Calculated properties

| compound | symmetry | system | method | result | measured |
|---|---|---|---|---|---|
| YNi2B2C | No. 139 | - | HSE06+D3 | lattice constant a 3.506 Å; lattice constant c 10.053 Å | a = 3.533 Å (diffraction) |
| α-Sr3(PO4)2 | - | - | PBE0 | volume 12.8 Å³ per atom | volume = 12.76 Å³/atom (300 K, diffraction) |
| 6H-B phase of Ba3NiSb2O9 | - | - | PBE+D3 | electronic permittivity 6.04 | - |
| ZnGa2O4 spinel | - | on the r2SCAN structure | G0W0@HSE06 | theoretical band gap 5.46 eV | - |